LaOH (space group F4̄3m, cubic) by DFT (PBEsol) -> lattice parameter along the a axis 5.616 Å, ρ_calc 5.846 g/cm^3, mean NN distance 2.432 Å
CaAuZn (space group Pnma, orthorhombic) by HSE12s+SOC -> calculated band gap 0.00 eV
C₆H₄BrNO₃ (space group P2₁/c, monoclinic), at 1 gigapascals by r2SCAN+D3(BJ) -> mean atomic volume 11.0 A^3/atom; vs lab value: C6H4BrNO3 (P21/c) at ambient pressure: volume 12.58 Å³/atom (293 K, diffraction)
alpha-silver gallium oxide by DFT (PBEsol) -> modulus of rigidity (Hill average) 49.53 GPa, Young's modulus (Voigt–Reuss–Hill average) 134.4 GPa, elastic constant C11 245.1 GPa, elastic constant C12 89.96 GPa, elastic constant C13 84.17 GPa
Ag₂ZnSiSeTe₃ (space group Cm, monoclinic) by r2SCAN meta-GGA -> heat of formation -0.25 eV per atom
Ti₄RuFe₃ (space group I4/mmm, tetragonal), under biaxial strain of -0.75% in the (001) plane by BLYP -> density of states within about 0.4 eV of the Fermi energy 0.510 states/eV per atom
TiFeCoGe (space group F4̄3m, cubic) by r2SCAN meta-GGA -> elastic Debye temperature θD 470.2 K
Ti₂Ag₃ (space group I4/mmm, tetragonal), at 10 gigapascals by HSE06 hybrid DFT -> total magnetic moment per atom 0.45 μ_B/atom
ScRh₂PtB (space group P4/mmm, tetragonal) by mBEEF (remark: doubtful: it includes the strain energy of another functional's geometry) -> heat of formation -0.89 eV per atom
AgCuSO₄ (space group I4̄, tetragonal) by DFT (PBEsol) -> strong-absorption onset (α = 10 μm⁻¹) 3.372 eV, optical reflectance for 589 nm light 12.97 %, refractive index at a wavelength of 589 nm 2.112, extinction coefficient at 589 nm 0.151, refractive index at a wavelength of 193 nm 2.183, extinction coefficient at 193 nm 0.824
CaZn₂Sn₂ (space group I4/mmm, tetragonal) by r2SCAN meta-GGA (remark: doubtful: it includes the strain energy of another functional's geometry) -> heat of formation -0.27 eV per atom
CuPtNi₂Al₂ (space group Amm2, orthorhombic), uniaxially strained by -1.6% along [001] by DFT (PBEsol) -> mean atomic volume 12.3 A^3/atom
Hf₂SnS₂Se₄ (space group P3m1, trigonal), at 1 gigapascals by HSE06+D3 -> calculated band gap 1.01 eV
BaSrPb2Zn2N4 (space group Amm2) by r2SCAN meta-GGA -> calculated minimum direct band gap 0.661 eV
Ti₃VS₃Se₅ (space group P3m1, trigonal), uniaxially strained by +1.5% along [11̄00] by HSE06+D3(BJ) -> total magnetic moment per atom 0.09 μ_B/atom
Ba₂TiPbO₆ (space group P4/mmm, tetragonal) by r2SCAN+rVV10 (remark: doubtful: it includes the strain energy of another functional's geometry) -> heat of formation -2.74 eV per atom
SrPbGe2O6 (space group Fm-3m), +1.5% uniaxial strain along [111], other dimensions held by SevenNet-0 (machine-learned potential) -> ΔE vs. the undeformed cell 2.525 meV per atom, uniaxial stress σ (positive in tension) 4.549 GPa
Ag₇Cu (space group Pmmm, orthorhombic) by PET-OMAD-S (machine-learned potential) -> elastic Debye temperature θD 251.7 K
BAl2P2As (space group P3m1) by HSE06 hybrid DFT -> calculated band gap 1.74 eV
NiSi2 (space group Fm-3m) by DFT (PBEsol) -> density of states within about 0.2 eV of the Fermi energy 0.299 states/eV per atom, Fermi-surface average of vF 6.641 10⁵ m/s
CuAgAl₂Te₄ (space group P1, triclinic), under biaxial strain of +3% in the (001) plane by DFT (PBEsol) (remark: doubtful: the gap is so narrow that the bands may be crossed or inverted) -> calculated band gap 0.02 eV
CTe2 (space group Pbcn) by r2SCAN+rVV10 -> mean atomic volume 34.1 A^3/atom
ordered In₀.₈₇₅Al₀.₁₂₅Sb (space group Amm2, orthorhombic) by PET-OMat-S (machine-learned potential) -> mean atomic volume 35.7 A^3/atom
C₅H₁₀N₁₀O₂ (space group P1̄, triclinic) by DFT-LDA (remark: doubtful) -> directional harmonic mean hole mass ⟨1/mh*⟩⁻¹ 4.589 m₀
Li4MnNiGe2S8 (space group Amm2) by PET-OMat-S (machine-learned potential) -> mean atomic volume 20.1 A^3/atom
MnNi₅Ga₄ (space group P4/mmm, tetragonal) by r2SCAN meta-GGA -> total magnetic moment per atom 0.49 μ_B/atom
YbIn₂O₄ (space group C2/m, monoclinic) by r2SCAN meta-GGA -> ρ_calc 7.659 g/cm^3, mean NN distance 2.085 Å, lattice parameter along the a axis 6.242 Å, lattice constant b 3.605 Å, lattice constant c 9.230 Å, β angle of the conventional unit cell 103.0 °
Sc₂Se₂Te (space group R3m, rhombohedral) by rVV10 -> electron effective mass m* 0.50 m₀
ordered Cs₂Mg₀.₅Cd₀.₅Pb (space group C2/m, monoclinic) by SOGGA -> B0 11 GPa
Ni6ZnCd (space group P-6m2) by r2SCAN meta-GGA -> mean atomic volume 11.9 A^3/atom
Zr2NiAs2 (space group P63/mmc) by HSE06 hybrid DFT -> calculated band gap 0.00 eV
TaRh (space group P4/mmm, tetragonal) by DFT (PBEsol) -> density of states within about 0.2 eV of the Fermi energy 0.736 states/eV per atom, Fermi-surface average of vF 6.374 10⁵ m/s, modulus of rigidity (Hill average) 93.34 GPa, Young's modulus (Voigt–Reuss–Hill average) 250.1 GPa, elastic constant C11 423.1 GPa, elastic constant C12 150.1 GPa